Computed values

We ran HSE06 on Cs3MoO3H3 [R3] (uniaxially strained by +1% along [1-100]) and found that its electron effective mass is 1.01 m0.
We ran PBEsol on CdGeTeO6 [P312] and found that its formation energy is -1.39 eV per atom.
We ran MS-B86bl on FePd3B4 [Pmm2] (spins parallel) and found that its magnetic moment per atom is 0.22 μ_B/atom.
When Pd7In [I4/mmm] (at 5 GPa) is calculated with r²SCAN, the a-axis length is 3.917 angstrom, the c-axis lattice parameter is 15.73 angstrom, the ρ is 11.83 g cm⁻³, the mean nearest-neighbour distance is 2.758 angstrom, the shortest In–X distance (X in the first shell) is 2.769 angstrom and the maximum distance from In to its first-shell neighbors is 2.791 angstrom.
We ran r²SCAN on Sr2PdI [P21/m] and found that its computed band gap Eg is 0.00 eV.
We ran OFR2 on Ni2CuAuTe8 [C2/m] and found that its electronic density of states near the Fermi level (within about 0.4 eV) is 0.555 states/eV per atom.
When Pb2YNbO6 [C2/m] (biaxial ε∥ = +2.4%, (001) plane) is calculated with HSE06, the V/N is 14.6 Å3/atom.
When Ni2B [P63/mmc] is calculated with PBEsol, the bulk modulus is 228 GPa. In experiments on Ni2B (I4/mcm), the bulk modulus is 236.8 GPa (powder, high-pressure X-ray diffraction).
We ran PET-OMat-S (machine-learned potential) on ordered Cd0.75Hg0.25Te [Pmm2] and found that its formation energy is -0.38 eV per atom.
When OsCl4 [Cmmm] (biaxial ε∥ = +2%, (001) plane) is calculated with PET-OMat-S+D3(BJ) (machine-learned potential), the V/N is 24.2 Å3/atom.
When PbHg3Te4 [Amm2] is calculated with PBEsol, the computed band gap Eg is 0.00 eV.
We ran r²SCAN on Fe3Ni5 [R-3m] (at 2.5 GPa) and found that its a-axis length is 2.487 angstrom, its c-axis lattice parameter is 48.78 angstrom, its ρ is 8.787 g cm⁻³, its mean nearest-neighbour distance is 2.482 angstrom, its shortest Fe–X distance (X in the first shell) is 2.480 angstrom and its maximum distance from Fe to its first-shell neighbors is 2.503 angstrom.
We ran PBEsol on Pb2HgSnTeSe3 [Pm] (at 3 GPa) and found that its V/N is 26.2 Å3/atom.
We ran LDA on C13H10N4O5 [C2] (remark: doubtful) and found that its hole effective mass (harmonic mean over directions) is 3.507 m0.
When wurtzite CdO is calculated with HSE06, the computed minimum direct band gap is 0.879 eV. Experimentally, CdO (Fm-3m) has a smallest direct gap of 2.2 eV.
We ran MACE-MPA-0 (machine-learned potential) on Co3Pd2Ni3 [P3m1] and found that its lowest optical phonon frequency at Γ (imaginary shown as negative) is 50.45 cm-1.
We ran HSE06 on K3TaSe4 [I-42m] and found that its computed minimum direct band gap is 3.364 eV.
We ran MACE-MPA-0 (machine-learned potential) on NpGa2 [Fd-3m] (remark: without LO-TO splitting) and found that its highest-frequency Γ mode without LO–TO splitting is 214 cm-1.
We ran MACE-MPA-0 (machine-learned potential) on Gd2NiAl4Si2 [I4/mmm] and found that its bulk modulus is 95 GPa.
When MnPd3Cu4 [Immm] is calculated with r²SCAN, the formation energy is -0.22 eV per atom.
When FeAu [R-3m] is calculated with HSE06, the computed band gap Eg is 0.00 eV.
We ran HSE06 on Mg6TiSe8 [Fm-3m] and found that its computed minimum direct band gap is 1.992 eV and its median of the optical transition energies is 6.278 eV.
We ran MACE-MPA-0 (machine-learned potential) on Rh2CoPtAl4 [R-3m] and found that its G_VRH is 67.36 GPa, its VRH-averaged elastic modulus E is 181.2 GPa, its second-order elastic constant C11 is 311.1 GPa, its second-order elastic constant C12 is 148.9 GPa, its second-order elastic constant C13 is 127.2 GPa and its second-order elastic constant C33 is 325.2 GPa.
When Ce2HfO6 [P-3m1] (uniaxially strained by -3% along [0001]) is calculated with r²SCAN, the average transverse strain is 1.116 %.